DFT results

| compound | space group | case | theory | volume [Å³ per atom] | measured |
|---|---|---|---|---|---|
| RuIrAgCu | P3m1 | - | optB86b-vdW | 14.3 | - |
| tetragonal ZrH2 | - | - | GGA-PBE | 9.2 | volume = 9.09 Å³/atom (diffraction) |
| AlB2-type ZrB2 | - | - | rev-vdW-DF2 | 10.3 | volume = 10.18 Å³/atom (diffraction) |
| rutile RuO2 | - | under uniaxial strain of +1% in the [110] direction | GFN1-xTB (tight binding) | 10.6 | unstrained RuO2 (P42/mnm): volume = 10.45 Å³/atom (diffraction) |
| BaCu2S2 | I4/mmm | -3% biaxial strain in the (001) plane | GGA-PBEsol | 17.7 | unstrained BaCu2S2 (Pnma): volume = 19.51 Å³/atom (diffraction) |
| fluorite-type SrCl2 | Fm-3m, no. 225 | - | PET-OMAD-S (machine-learned potential) | 27.5 | volume = 28.30 Å³/atom (diffraction) |
| shandite-type Ni3Sn2S2 | R-3m, no. 166 | pressure: 2.5 GPa | MACE-MPA-0 (machine-learned potential) | 16.0 | Ni3Sn2S2 (R-3m) at ambient pressure: volume = 16.19 Å³/atom (diffraction) |
| AlBNAs | R3m, no. 160 | under uniaxial strain of -3% in the [0001] direction | PET-OMAD-S+D3(BJ) (machine-learned potential) | 11.8 | - |
| NbSiAs | P4/nmm, no. 129 | - | GGA-PBEsol | 15.8 | volume = 16.04 Å³/atom (diffraction) |
| Na3LiCl4 | Pm-3m | - | optB88-vdW | 20.7 | - |
| fluorite-type AuGa2 | - | - | PET-OMAD-S (machine-learned potential) | 18.7 | volume = 18.57 Å³/atom (diffraction) |
| bromellite (BeO) | - | - | GGA-PBE | 7.1 | volume = 6.90 Å³/atom (diffraction) |
| TaVW2 | P4/mmm, no. 123 | - | vdW-DF-cx | 15.6 | - |
| ZnGa2 | Fm-3m, no. 225 | - | GGA-PBEsol | 17.8 | - |
| beta1-Ni3Si | - | pressure: 1.5 GPa | GFN1-xTB (tight binding) | 12.3 | - |
| TiSiC2 | P-4m2, no. 115 | biaxial ε_∥ = -2.4%, (110) plane | LDA | 11.1 | - |
| rock-salt TiN | Fm-3m | at 10 GPa | MEAM (force field) | 9.3 | TiN (Fm-3m) at ambient pressure: volume = 9.49 Å³/atom (diffraction) |
| face-centered cubic Sr | - | - | GGA-PBE | 56.7 | volume = 56.32 Å³/atom (diffraction) |
| KO3Br | R3m, no. 160 | - | MACE-MPA-0+D3(BJ) (machine-learned potential) | 17.9 | volume = 16.95 Å³/atom (diffraction) |
| ordered Al0.5Ga0.5P | P-4m2, no. 115 | - | LDA | 20.1 | - |
| hexagonal NbB2 | - | - | r²SCAN | 9.2 | - |
| Li5Zr2 | R-3m | - | PW91 | 19.8 | - |
| Cs2AgSbBr6 double perovskite | - | - | r²SCAN | 35.4 | - |
| wurtzite CdS | P63mc | at 3 GPa | LDA | 22.8 | CdS (P63mc) at ambient pressure: volume = 25.12 Å³/atom (diffraction) |